Calculated properties

GGA-PBE run on monoclinic ordered Sn₀.₅Ge₀.₅O₂ (P2₁/c) finished: V/N = 11.1 Å^3/atom
DFT-LDA run on tetragonal LaC₂ (I4/mmm) finished: V/N = 16.2 Å^3/atom; vs lab value: volume 16.95 Å³/atom (diffraction)
SevenNet-0 (machine-learned potential) run on RuNiSi2 (Pmn21), (010) surface, 16.4 Å film finished: surface energy = 1.83 J m-2
GGA-PBEsol run on SnGeSi4 (Imm2) finished: lattice parameter a = 3.992 Å, unit-cell parameter b = 3.998 Å, cell parameter along the c axis = 16.98 Å, D_calc = 3.721 g/cm³, mean nearest-neighbor separation = 2.421 Å, closest contact distance among atoms other than hydrogen = 2.382 Å
PET-OMat-S (machine-learned potential) run on ScAlCTe (R3m), neutral H interstitial, 28-atom cell, from the pure elements finished: E_form = -0.54 eV
PBE+D3(BJ) run on Sb4Se3Te3 (P2/m) finished: G_VRH = 24.89 GPa, isotropic Young's modulus in the Voigt–Reuss–Hill (VRH) scheme = 61.57 GPa, Poisson's ratio (Voigt–Reuss–Hill average) = 0.237, v_L (polycrystal) = 3.367 km/s, shear sound speed (polycrystalline) = 1.977 km/s, elastic-constant Debye temperature T_D = 212.7 K
DFT-LDA run on monoclinic ordered PtS₀.₅Se₁.₅ (Pm), chromium on the platinum site (next to 2 S and 4 Se), 1 in 8 finished: D(E) averaged from about 0.4 eV below to about 0.4 eV above E_F = 0.228 states/eV per atom, near-E_F spin polarization = 9.65 %, cell spin magnetic moment = 2.815 Bohr magnetons, max. atomic spin moment m_s = 2.890 Bohr magnetons
GGA-PBE run on monoclinic Ga₂In₃PAs₄ (Cm), neutral vacancy on the indium sublattice (next to 3 As and 1 P), 30-atom cell (remark: doubtful) finished: cell spin magnetic moment = 0.911 Bohr magnetons
HSE06+D3(BJ) run on orthorhombic SnRb₂O₂ (P2₁2₁2₁) finished: theoretical VBM–CBM gap = 3.02 eV
GGA-PBE run on Mn2CoCuSb2 (R3m) finished: lattice parameter a = 4.204 Å, cell parameter along the c axis = 20.62 Å
GGA-PBE run on monoclinic ordered CoGe₀.₅Si₀.₅ (P2₁), (100) facet, 13.6 Å film finished: surface energy = 1.44 J m-2
GGA-PBEsol run on MoS2, Br substituting for S in a sheet, 1 in 24 (remark: doubtful: the moment doesn't fit the electron count, so bands are partly filled on this k-mesh) finished: theoretical largest gap near E_F = 1.555 eV, theoretical gap between the highest occupied and lowest unoccupied levels = 0.000 eV
MACE-MPA-0 (machine-learned potential) run on tetragonal Al₂CoRh (P4/mmm), nickel on the rhodium site, 1 in 8 finished: substitution energy E_sub = 0.89 eV
rev-vdW-DF2 run on CdI2-type GeI₂ (P3̄m1), 2D sheet, 2 layers (remark: doubtful) finished: hole conductivity effective mass (directional harmonic mean) = 1.333 mₑ
GGA-PBEsol run on tetragonal AgRb₂SbI₆ (P4/mmm) finished: formation energy from the elements = -0.93 eV/atom
GGA-PBE run on NiCu5 (C2/m), (010) surface, 5.4 Å film finished: mean nearest-neighbor separation = 2.514 Å, height difference between the highest and lowest nuclei in the film = 3.623 Å, shortest interatomic distance = 2.494 Å